rock-salt magnesium sulphide [Fm-3m, cubic] by HSE06@PBE -> calculated band gap 3.86 eV
HfSSe [P2/m], sheet, 1 layer by rev-vdW-DF2 -> calculated band gap 0.58 eV
KAuCl4 [I4/mcm] by HSE06@PBE -> calculated band gap 2.81 eV
orthorhombic SnO (stannous oxide) [Pmn21, orthorhombic], 2D form, 3-layer slab by PBE+D3(BJ) -> calculated band gap 1.67 eV [measured: SnO (P4/nmm): optical gap = 4.2 eV (nanostructure, 1 layer, electron energy-loss onset)]
orthorhombic LiSi2N3 [Cmc21, orthorhombic] by LAK -> calculated band gap 6.20 eV [measured: optical gap = 6.4 eV (the energy of exciton creation, at an unstated temperature, by diffuse reflectance)]
rhombohedral ordered GaTe0.5Se0.5 [R3m, rhombohedral] by PBE+D3(BJ) -> calculated band gap 0.29 eV [measured: GaTe0.5Se0.5 (alloy, monoclinic, C2/m): band gap = 1.8 eV (nanostructure, photoluminescence)]
orthorhombic CsCNS [Pnma, orthorhombic], (100) face, d_slab = 8.2 Å by r2SCAN meta-GGA -> calculated band gap 4.77 eV
low cristobalite (silicon dioxide) by HSE06 hybrid DFT -> calculated band gap 7.40 eV [measured: SiO2 (phase not stated): band gap = 9.0 eV (indirect)]
HfGeSi2O8 [I-4m2] by HSE06@PBE -> calculated band gap 2.85 eV
TiGeSi, film with its surfaces parallel to the (010) planes, roughly 9 angstroms thick, using the ordered phase's crystallographic axes, outermost germanium atoms replaced by carbon by DFT (PBEsol) -> calculated band gap 0.00 eV
HfZr2CN2 [I4mm], (110) surface, 4.6 Å film by DFT (PBE) -> calculated band gap 0.00 eV
tetragonal niobium tungsten chromium nitride (Nb2WCrN2) [P4mm, tetragonal], (110) face, d_slab = 8.7 Å by optB88-vdW (remark: doubtful) -> calculated band gap 0.00 eV
hexagonal WS2 (tungsten disulphide) [P63/mmc, hexagonal], 2D form, 2-layer slab by DFT (PBEsol) -> calculated band gap 1.33 eV [measured: WS2 (pentalayer, P63/mmc): optical gap = 1.42 eV (few layers, 5 layers, photoluminescence)]
SnGeO4, (100) film, about 10 Å thick ({110} on the underlying tetragonal axes), with Se for the outermost O by PBE+D3(BJ) -> calculated band gap 0.00 eV
W [Im-3m], (111) surface, 5.5 Å film by r2SCAN meta-GGA -> calculated band gap 0.00 eV [measured: bulk W (Im-3m): band gap = 0 eV (a metal, no gap)]
cubic Hf4CN3 [Pm-3m, cubic] by MS2 -> calculated band gap 0.00 eV
W2B [I4/mcm], (101) surface, 5.4 Å film by DFT (PBEsol) -> calculated band gap 0.00 eV [measured: bulk W2B (I4/mcm): band gap = 0 eV (a metal, no gap)]
rhombohedral intermetallic ZnAl [R-3m, rhombohedral], (11-20) face, d_slab = 5.7 Å by WC -> calculated band gap 0.00 eV
orthorhombic ordered Mg0.5Zn0.5O [Pmn21, orthorhombic], (100) face, d_slab = 5.0 Å by PBE0@PBE -> calculated band gap 4.67 eV [measured: Mg0.5Zn0.5O (alloy, P63mc): band gap = 4.5 eV (film)]
tetragonal rutile stannic oxide, (100) face, d_slab = 4.8 Å by DFT (PBEsol) -> calculated band gap 1.88 eV [measured: bulk SnO2 (rutile, P42/mnm): band gap = 3.5 eV]
tetragonal ZrOSe [P4/nmm, tetragonal], (100) face, d_slab = 7.3 Å by DFT (PBEsol) -> calculated band gap 1.11 eV
LiZnP [F-43m] by HSE06@PBE -> calculated band gap 1.98 eV [measured: band gap = 2.04 eV (optical measurement at room temperature)]
monoclinic ordered RuGe0.5Si0.5 [P21, monoclinic], (100) face, d_slab = 14.4 Å by r2SCAN meta-GGA -> calculated band gap 0.00 eV [measured: bulk RuGe0.5Si0.5 (alloy, P213): band gap = 0.2 eV (electrical transport)]
Zn2STe [R3m], (11-20) surface, 4.0 Å film by HSE06@PBE -> calculated band gap 3.60 eV [measured: bulk ZnS0.5Te0.5 (alloy): band gap = 2.36 eV]